Calculated properties

Experiment gives CdO (Fm-3m) a bulk modulus of 147 GPa (powder, high-pressure X-ray diffraction). With PBE+D3(BJ), we obtain for CdO (Fm-3m, no. 225) a bulk modulus of 133 GPa.

With DFT (PBEsol), we obtain for a Ga(Ti) center in O2Ti-II (25% Ga) a net spin moment of the cell of 1 μB and a largest spin moment on one atom of 0.319 μB.

With LDA+U, we obtain for the (001) surface of VF2 (P42/mnm) (6.6 Å film) a largest spin moment on one atom of 2.649 μB.

Measurements on SiZr (Pnma) find a volume of 17.41 Å³/atom (diffraction). With DFT (PBEsol), we obtain for α-SiZr a volume of 17.3 Å³/atom.

Calculations on Ge substituting for As (site 1 of 3) in In2Al3As5 (Imm2) (20% Ge) with DFT (PBEsol) yield a lattice constant a of 4.019 Å, a lattice constant b of 20.89 Å, a lattice constant c of 5.957 Å, a mean distance from the doped site to its 4 nearest neighbours of 2.587 Å and a change in volume per atom of 0.637 %.

Calculations on an atomically thin sheet of SSeTi (P63mc, no. 186) (2 layers) with r²SCAN+rVV10 yield a calculated band gap of 0.63 eV.

With AM05, we obtain for an In(Sn) center in S3SnSr (Pnma, no. 62) (12.5% In) (remark: doubtful) a net spin moment of the cell of 0.150 μB and a largest spin moment on one atom of 0.042 μB.

Calculations on the CNZr2 (110) surface (P4/mmm, no. 123) (11.5 Å film) with DFT-LDA yield a density of states within about 0.2 eV of the Fermi level of 0.245 states/eV per atom.

With DFT (PBEsol), we obtain for Cl3In4N3 (Cm, no. 8) a lowest optical phonon at the zone centre (negative if imaginary) of 39.67 cm⁻¹.

With DFT (PBE), we obtain for ordered InSb0.75As0.25 (P-43m, no. 215) a volume of 34.8 Å³/atom.

Measurements on GaSb (P63mc) find a band gap of 0.84 eV (nanostructure, monochromated valence EELS onset). With HSE06@PBE, we obtain for wurtzite GaSb (P63mc, no. 186) a calculated smallest direct gap of 0.684 eV.

Calculations on a neutral Si-on-Ge antisite (site 5 of 7) in Ge7Si (Pmn21) (32-atom cell, Ge-rich) with SevenNet-0 (machine-learned potential) yield a defect formation energy of -0.02 eV.

With DFT (PBEsol), we obtain for the Gd2O2Se (11-20) surface (P-3m1, no. 164) (7.7 Å film) an electron affinity of 2.71 eV.

With DFT (PBEsol), we obtain for GeNi2PtTi2 (Pmn21, no. 31) a density of states within about 0.4 eV of the Fermi level of 0.765 states/eV per atom.

Calculations on a sheet of ScSbSeTe2 (R3m) (1 layer) with DFT-LDA (remark: doubtful) yield an ionization energy of 4.50 eV.

With r²SCANh, we obtain for Ge substituting for Sb in In3P2Sb (P3m1) (1 in 4) a calculated gap between filled and empty levels of 0.000 eV.

With PET-MAD-S 1.6 (machine-learned potential), we obtain for a Ge(Al) center in AlOs2W (Fm-3m, no. 225) (1 in 8) a substitution energy of 2.30 eV.

Calculations on an O(i)^× center in ClNZr (R-3m, no. 166) (24-atom cell) with PBE+D3(BJ) yield a largest shift of a host atom of 0.844 Å.

Calculations on PtSe4Sn (Imma, no. 74) with PET-OMat-S (machine-learned potential) yield a bulk modulus of 35 GPa.

Calculations on the (110) surface of β-HgS (F-43m) (8.4 Å film) with DFT (PBEsol) yield an electron affinity of 4.83 eV.

Calculations on InAl2N3 (Cmc21) with PET-OMAD-S+D3(BJ) (machine-learned potential) yield an energy of formation of -1.00 eV/atom.

With MACE-MPA-0 (machine-learned potential), we obtain for B8LaLu (Pmc21, no. 26) a shear modulus (Hill average) of 122.5 GPa and a Young's modulus (Hill average) of 301.0 GPa.

Calculations on a V(Sn)^× center in ordered Sn0.5Ge0.5O (P4/nmm, no. 129) (32-atom cell, from the pure elements) with PET-MAD-S 1.6 (machine-learned potential) (remark: doubtful: it includes the strain energy of another functional's geometry) yield a defect formation energy of 2.73 eV.

With DFT (PBEsol), we obtain for the (111) surface of Rh (Fm-3m) (4.4 Å film) a density of states within about 0.2 eV of the Fermi level of 1.862 states/eV per atom.